DFT (PBE) predicts that ordered Al₀.₂₅Ga₀.₇₅P₀.₂₅As₀.₅Sb₀.₂₅ (Cm) has a volume of 24 Å³/atom. MACE-MPA-0 (machine-learned potential) predicts that AlGaInS₆Sc (R3) has a volume of 20 Å³/atom. DFT (PBEsol) predicts that Cd₃LaNaP₄Zn (Pm) has a volume of 22 Å³/atom. DFT-LDA gives ordered Hf₀.₅Zr₀.₅GeO₄ (I4̄) a volume of 10 Å³/atom. PBE+D3(BJ) gives BrPV (P3m1) a volume of 19 Å³/atom. MACE-MPA-0 (machine-learned potential) gives In3AsSb2 (P-3m1) a volume of 27 Å³/atom. DFT (PBE) gives AgCdIn₂Mg₁₂ (I4/mmm) a volume of 22 Å³/atom. MACE-MPA-0+D3(BJ) (machine-learned potential) gives AsCd₂Cl (P3m1) (remark: doubtful: it relaxed to a cell whose proportions differ from the given one's by over 8%) a volume of 28 Å³/atom. DFT (PBE) gives Nb2CN (P4/mmm) a volume of 11 Å³/atom. PET-OMAD-S (machine-learned potential) predicts that ordered Al₀.₇₅In₀.₂₅As₀.₂₅Sb₀.₇₅ (Pm) has a volume of 29 Å³/atom. DFT-LDA predicts that BiSbSeTe₂ (R3m) has a volume of 30 Å³/atom. MACE-MPA-0+D3(BJ) (machine-learned potential) gives BaZrO₃ (barium zirconate) (I4/mcm) a volume of 15 Å³/atom. Experiment gives BaZrO3 (Pm-3m) a volume of 14.73 Å³/atom (diffraction). DFT (PBE) gives L10 MnNi a volume of 12 Å³/atom. Experimentally, it has a volume of 11.89 Å³/atom (diffraction). PET-OMat-S (machine-learned potential) gives AlGaN2 (R-3m) a volume of 9 Å³/atom. PET-OMat-S (machine-learned potential) predicts that WSBr (F-43m) has a volume of 22 Å³/atom. rigid-ion Morse (force field) gives ordered Ba₀.₂₅Sr₀.₇₅ZrO₃ (Pm) (remark: doubtful) a volume of 14 Å³/atom.